According to HSE06@PBE, c-boron nitride (ε_biax = +3% in the (110) plane, all other strains zero) has a computed smallest direct gap of 9.791 eV. Measurements on BN (hexagonal layered, P63/mmc) find a smallest direct gap of 6.36 eV (film, 300 K, photocurrent excitation spectroscopy).

At the DFT (PBEsol) level, ceria (CeO2) [Fm-3m] (remark: doubtful) shows an electron effective mass of 3.15 m_e.

According to DFT (PBEsol), plumbous fluoride [Fm-3m, #225] has a bulk modulus of 77 GPa. In the lab, it shows a bulk modulus of 61 GPa (fluorite).

According to PET-OMat-S (machine-learned potential), BaAg2S2 [I4/mmm] has a volume of 23.2 Å³/atom. When BaAg2S2 (P-3m1) is measured, the volume is 23.97 Å³/atom (diffraction).

At the DFT-LDA level, chalcopyrite lithium gallium diselenide shows an elastic constant C13 of 38.38 GPa, an elastic constant C33 of 58.88 GPa, an elastic constant C44 of 27.17 GPa, a Poisson's ratio (Hill average) of 0.320, a longitudinal speed of sound in a polycrystal of 3.909 km/s and a transverse speed of sound in a polycrystal of 2.013 km/s.

According to DFT (PBEsol), CoCuAl2 [Fm-3m, #225] (remark: without LO-TO splitting) has a highest zone-center phonon of 331 cm-1.

At the WC level, tetragonal LaC2 [I4/mmm] (-1.2% biaxial strain in the (001) plane) shows a density of states within about 0.2 eV of the Fermi level of 0.324 states/eV per atom, a mean Fermi velocity of 7.632 10⁵ m/s, an energy relative to the unstrained cell of 3.560 meV/atom and a mean in-plane stress, positive in tension of -2.935 GPa.

At the DFT-LDA level, Ti3InN4 [Pm-3m] shows a transverse speed of sound in a polycrystal of 4.942 km/s and an elastic Debye temperature of 760.3 K.